Calculated properties

At the RPBE level, Eu1 Mg2 Sb2 [No. 164] shows a net magnetic moment μ of 1.40 Bohr magnetons per atom. Experiment gives it a saturation moment per atom of 1.4 μB (trigonal CaAl2Si2-type, single crystal, in a saturating field, 1.8 K, isothermal magnetization up to 5.5 T).

According to HSEsol, I1 Sb1 Te1 [No. 12] has a formation energy of -0.26 eV/atom. Experiment gives I1 Sb1 Te1 (C2/m) a formation enthalpy of -55.9 kJ/mol (at 298 K, by electromotive force measurements).

According to r2SCAN0, V4O7 [P-1] has a calculated band gap of 3.25 eV. As measured, it has a band gap of 0.15 eV.

According to r2SCAN+rVV10, corrected for spin-orbit coupling, Ge2 Os1 [No. 12] has a calculated band gap of 0.00 eV.